[GGA-PBEsol] W4AlSe8 (space group F-43m): volume = 19.9 Å³ per atom
[rSCAN] Te (space group P3121): volume = 36.1 Å³ per atom [experiment: volume = 33.77 Å³/atom (diffraction)]
[r²SCAN+D3(BJ)] CdHgAsBr (space group Pmma): volume = 30.6 Å³ per atom
[BEEF-vdW] Ta3Te2Se4 (space group Cm): volume = 25.5 Å³ per atom
[GGA-PBEsol] Ga2Se2S3 (space group Cm): volume = 21.8 Å³ per atom
[Tersoff (force field)] 2H-Si: volume = 20.0 Å³ per atom [experiment: Si (Fd-3m): volume = 20.02 Å³/atom (300 K, diffraction)]
[MACE-MPA-0 (machine-learned potential)] NiPt3Si4Ge4 (space group P4/mmm): volume = 16.9 Å³ per atom
[SOGGA] intermetallic Pd2Au5Hg2 (space group C2/m): volume = 16.8 Å³ per atom
[GGA-PBEsol] Ba5Bi2O2 (barium bismuth oxide) (space group C2/m): volume = 33.4 Å³ per atom
[GGA-PBEsol] YSc2N3 (yttrium scandium nitride) (space group Cmcm): volume = 14.3 Å³ per atom
[r²SCAN] La2Pt2Si3Ge (space group Amm2): volume = 20.0 Å³ per atom
[rVV10] Hf3TaS2Te6 (space group P2/m): volume = 28.6 Å³ per atom